In4SbAs3Ge4S4 (R3m) was studied in PET-OMat-S (machine-learned potential), where its volume equals 27.2 Å³ per atom.
tetragonal Nb5 Te4 (I4/m, tetragonal) was studied in r²SCAN, where its volume equals 22.1 Å³ per atom. Experimentally, it has a volume of 21.63 Å³/atom (diffraction).
Within TM, Mg2Pt9Ni (P4/mmm) is found to have a volume of 14.6 Å³ per atom.
Within PBEsol, Ag5Cu3 (P4/mmm) is found to have a volume of 14.7 Å³ per atom.